First-principles data

Sr2Mg4Pt3 (#189) was studied in r2SCAN, where its average atomic basin volume of strontium from Bader analysis equals 19.4 Å^3, its average atomic basin volume of magnesium from Bader analysis equals 7.6 Å^3 and its average atomic basin volume of platinum from Bader analysis equals 44.4 Å^3. HgAsBr (#11) was studied in r2SCAN+rVV10, where its electron effective mass in a direction tilted 13 degrees from the perpendicular to the ab plane equals 0.26 m_e, its effective electron mass in the b direction equals 0.27 m_e and its effective mass of electrons at an angle of 13° to the crystallographic a axis equals 0.52 m_e. Experiment gives VPt (P4/mmm) a volume of 14.08 Å³/atom (diffraction). L10 VPt was studied in r2SCAN, where its volume equals 14 Å^3/atom. Sr2NiRuO6 (#225) was studied in r2SCAN+U, where its average QTAIM charge of Sr equals 1.65 e, its average QTAIM charge of Ni equals 1.42 e, its average QTAIM charge of Ru equals 2.23 e and its average QTAIM charge of O equals -1.16 e. Tl3NpTi2Te6 (#12) was studied in r2SCAN+rVV10, where its absolute local spin moment on Np including SOC equals 3.59 μ_B and its absolute local spin moment on Ti including SOC equals 0.94 μ_B. K3Sr2UO6 (#12) was studied in r2SCAN+U, where its shortest U–O distance equals 2.18 Å, its shortest Sr–O distance equals 2.53 Å and its shortest K–O distance equals 2.73 Å. C8H14O4 (#14) was studied in r2SCAN+rVV10, where its average atomic basin volume of carbon from Bader analysis equals 8.0 Å^3, its average atomic basin volume of hydrogen from Bader analysis equals 6.8 Å^3 and its average atomic basin volume of oxygen from Bader analysis equals 15.2 Å^3. Within r2SCAN, ScCoC2 (#129) is found to have an ε_2^inter(3 eV) of 11 and an ε_2^inter(5 eV) of 8.9.